Calculated properties

Formula, Space group, System, Theory, Remark, Result, lab value
CsMoO3, #11, -, DFT-r2SCAN, -, lattice parameter a 6.318 Å; b 5.475 Å; lattice parameter c 7.661 Å; D_calc 3.703 g cm⁻³; ⟨d_NN⟩ 2.082 Å; β (conventional cell) 110.4 degrees, -
Ti5C4O, Immm, -, DFT-r2SCAN, -, lattice parameter a 3.056 Å; b 4.304 Å; lattice parameter c 15.30 Å; D_calc 5.007 g cm⁻³; ⟨d_NN⟩ 2.114 Å; minimum interatomic distance 2.065 Å, -
InAl7P6As2, #8, "point defect Se_As (site 1 of 2), 1 in 4", DFT-r2SCAN, -, lattice parameter a 25.75 Å; b 3.937 Å; lattice parameter c 6.845 Å; mean distance between the dopant and its 4 nearest neighbours 2.532 Å; ΔV/V (per-atom volumes) -0.286 %, -
RhPd5, #65, -, DFT-r2SCAN, -, lattice parameter a 3.892 Å; b 11.69 Å; lattice parameter c 3.881 Å; D_calc 11.94 g cm⁻³; ⟨d_NN⟩ 2.735 Å; minimum interatomic distance 2.731 Å, -
V3S4, #12, -, DFT-r2SCAN, not the ground state, lattice parameter a 12.67 Å; b 3.265 Å; lattice parameter c 5.838 Å; D_calc 4.275 g cm⁻³; ⟨d_NN⟩ 2.355 Å; β (conventional cell) 115.3 degrees, "a = 12.638, b = 3.294, c = 5.878 Å (single crystal, single-crystal X-ray diffraction, on the paper's own axes)"
Ti2Bi, #139, -, DFT-r2SCAN, -, lattice parameter a 4.147 Å; lattice parameter c 14.27 Å; D_calc 8.248 g cm⁻³; ⟨d_NN⟩ 2.923 Å; minimum interatomic distance 2.919 Å, -
AuGa5Te8, C2, "Sb substituting for Te (site 2 of 4), 1 in 16", DFT-r2SCAN, -, lattice parameter a 8.485 Å; b 12.02 Å; lattice parameter c 8.530 Å; mean distance between the dopant and its 3 nearest neighbours 2.614 Å; ΔV/V (per-atom volumes) -0.547 %, -
LaNi4Au, #187, -, DFT-PBEsol, -, lattice parameter a 5.106 Å; lattice parameter c 4.031 Å, -